- SrV2O6 in C2/m, no. 12: PBEsol volume 12.9 Å^3/atom [observed: SrV2O6 (Pnma): volume 12.49 Å³/atom (diffraction)]
- Y3Sn3Ge in Cmcm: PBEsol volume 25.2 Å^3/atom
- LaYBi in I4/mmm, no. 139: SevenNet-0 (machine-learned potential) volume 31.2 Å^3/atom
- La6AgAuO12 in C2/m: PBEsol volume 15.1 Å^3/atom
- SiO2 in P6322, no. 182: HSE06 volume 16.0 Å^3/atom [observed: SiO2 (P3221): volume 12.54 Å³/atom (diffraction)]
- Mg2HfZr3In2 in Fmmm, no. 69: PBEsol volume 21.0 Å^3/atom
- double perovskite Sr2FeReO6 in I4/m, no. 87: PBEsol (remark: doubtful) volume 12.0 Å^3/atom
- CoTe2 in C2/m: PBEsol volume 21.0 Å^3/atom [observed: CoTe2 (Pnnm): volume 21.60 Å³/atom (diffraction)]
- SrMgAl2Si2 in P-3m1: r2SCAN volume 20.6 Å^3/atom
- TiNbGe in P4/nmm, no. 129: PET-OMat-S (machine-learned potential) volume 16.6 Å^3/atom
- Sr4Ag6AlGaSn8 in I-42m, no. 121: PET-OMat-S (machine-learned potential) volume 26.1 Å^3/atom
- Sn3Ge2Si in I-4m2, no. 119: PET-OMat-S (machine-learned potential) volume 29.3 Å^3/atom
- Mg3Ni2PdGa3 in P-6, no. 174: PBEsol volume 14.9 Å^3/atom
- BaPtIn2 in Cmcm, no. 63: PET-OMat-S (machine-learned potential) volume 27.8 Å^3/atom
- GaAl2As3 in P63mc, no. 186: r2SCAN volume 22.9 Å^3/atom
- MnBe3Se4 in P-43m: SevenNet-l3i5 (machine-learned potential) (remark: not the ground state) volume 19.7 Å^3/atom